Computed values

With r2SCAN+rVV10, we obtain for Pb₂Bi₂O₄Te in C2/m a computed energy gap of 1.1 eV.
With r2SCAN meta-GGA, we obtain for ReOCl₃ in C2/m a maximum on-site magnetic moment of 0.76 μB, a magnetic polarization J of 0.00 T, an unsigned degree of spin polarisation at E_F of 0.0 % and an energy gain of the FM state over the most stable alternative spin configuration of -13 meV per magnetic atom.
Calculations on MgCoIO6 in P312 (compare: mixture) with PBE against the same mixture yield a PBE energy relative to the mixture of competing phases of 5 meV per atom.
Calculations on BiUO₄ in R3̄m with r2SCAN+U yield a magnetic moment per atom of 0.2 μ_B/atom.
Calculations on Na₃ScBr₆ in P2₁/c with r2SCAN+rVV10 yield a magnetic moment per atom of 0.0 μ_B/atom.
Calculations on patronite VS₄ with r2SCAN+D4 yield a magnetic moment per atom of 0.0 μ_B/atom.
With r2SCAN meta-GGA, we obtain for FeBrF₂ in Immm a magnetic polarization (J = μ_0M) from r2SCAN of 0.00 T.
With r2SCAN+U, we obtain for VTcCl₆ in P312 a maximum on-site magnetic moment of 2.35 μB and a magnetic polarization J of 0.00 T.
Calculations on ScZr₃Co₂ in Cmme with r2SCAN meta-GGA yield a formation energy from the elements of -0.1 eV/atom.
With r2SCAN meta-GGA, we obtain for BaSnF₆ in R3̄ a formation energy from the elements of -3.4 eV/atom.
With r2SCAN+rVV10, we obtain for Mg₂CoH₅ in P4/nmm a formation energy from the elements of -0.3 eV/atom. In experiments on Mg2CoH5 (P4/nmm), the formation enthalpy is -215 kJ/mol.
With HSEsol, we obtain for Cs₂AgSb in Cmcm a computed direct gap E_g^dir of 1.68 eV, a computed SOC-corrected band gap of 1.67 eV, a density of 5.05 g cm⁻³ and an E_hull (compound itself excluded from the hull) of -25 meV per atom.
With PBEsol, harmonic, we obtain for CsCdAs in P6₃/mmc (element: Cs) a lowest zone-centre optic phonon wavenumber calculated with PBEsol (negative when imaginary) of 36 cm⁻¹, a highest Γ-point phonon frequency without LO-TO splitting (PBEsol) of 188 cm⁻¹, a PBEsol frequency of the softest cell-doubling mode (negative values denote imaginary modes) of 21 cm⁻¹, a PBEsol minimum phonon frequency ω_min (negative if imaginary, otherwise set to 0) of 0 cm⁻¹, an upper edge of the PBEsol phonon spectrum of 205 cm⁻¹ and an average phonon wavenumber in GGA-PBEsol of 90 cm⁻¹.
With r2SCAN+U, we obtain for Lu₂NiHfO₆ in P2₁/c a density of 9.70 g cm⁻³.
With HSE06 hybrid DFT, we obtain for Al₂Si₃O₈(OH)₂·H₂O in P1 a computed direct gap E_g^dir of 7.24 eV.
Calculations on Ge2AsP3 in Pnma with r2SCAN meta-GGA yield a formation energy from the elements of 0.0 eV/atom.
Calculations on CaSO₄ in I4̄2m with DFT (PBE) yield a volume of 13 A^3/atom. When CaSO4 (Cmcm) is measured, the volume is 12.72 Å³/atom (diffraction).
With DFT (PBE), we obtain for Cs3MnTe3 in P63/m a maximum on-site magnetic moment of 3.68 μB, a magnetic polarization J of 0.12 T, an unsigned degree of spin polarisation at E_F of 100 % and an energy gain of the FM state over the most stable alternative spin configuration of 1 meV per magnetic atom.
With r2SCAN meta-GGA, we obtain for Ba₂ZrB₄O₁₀ in C2 a bulk modulus B_0 of 158 GPa.
With r2SCAN+rVV10, we obtain for RbCoGe₂O₆ in P6₃/mcm (treated as non-magnetic) a volume of 14 A^3/atom.
Calculations on RbCoCl₃ in Pm3̄m with HSE06 hybrid DFT yield a maximum on-site magnetic moment of 2.71 μB, a magnetic polarization J of 0.00 T and an energy gain of the FM state over the most stable alternative spin configuration of -28 meV per magnetic atom. In experiments on RbCoCl3 (P63/mmc), the ordered moment is 3.19 μB (for Co, 1.5 K, neutron powder diffraction).
Calculations on KCr₄O₈ in I4/m with DFT (PBEsol) yield a formation energy from the elements of -2.0 eV/atom.
With a Pourbaix diagram (r2SCAN+U, with tabulated energies of ions and oxides), we obtain for Li₂Fe₂MoO₅ in C2/m (pH: 7) a thermodynamic driving force for aqueous decomposition at pH 7 and a potential of 1.23 V of 0.63 eV/atom, a fraction of non-O, non-H atoms dissolved or released as gas at pH 7 and 1.23 V of 60 % and a volume of O-bearing solid corrosion products normalized to the volume of material consumed (pH 7, 1.23 V) of 0.5.
With r2SCAN+U+rVV10, we obtain for Mn₃Fe₂O₆ in C2/m a maximum on-site magnetic moment of 4.10 μB, a magnetic polarization J of 0.00 T and an energy gain of the FM state over the most stable alternative spin configuration of -168 meV per magnetic atom.
Calculations on KAu₃Te₂ in P3̄m1 with HSE06 hybrid DFT yield a computed energy gap of 1.5 eV.
Calculations on MgCrVO4 in P4122 with r2SCAN+U yield a magnetic moment per atom of 0.1 μ_B/atom.
Calculations on orthorhombic InS in Pnnm (start: r²SCAN) with GW (G0W0 from r2SCAN) yield a computed energy gap of 1.9 eV. Experiment gives it a band gap of 1.9 eV (single crystal, 300 K, optical measurements).
With r2SCAN+U, we obtain for CsNiO₂ in Cmce a formation energy from the elements of -1.2 eV/atom.
With r2SCAN meta-GGA, we obtain for Bi₂ThO₄Cl₂ in I4/mmm a shear modulus G of 29 GPa and a Young's modulus E of 75 GPa.
With r2SCAN meta-GGA, we obtain for Pd₄Au₅Sn₃ in P4/mmm (treated as non-magnetic) a density of 13.95 g cm⁻³, an E_coh of 3.85 eV/atom and a DOS at the Fermi level of 0.37 per eV per atom.
Calculations on Co₃F₁₀ in P1̄ with HSE06 hybrid DFT yield an E_g (HSE06) of 3.10 eV.
Calculations on LiTc in P6̄m2 (treated as non-magnetic) with r2SCAN meta-GGA yield a shear modulus G of 23 GPa and a Young's modulus E of 64 GPa.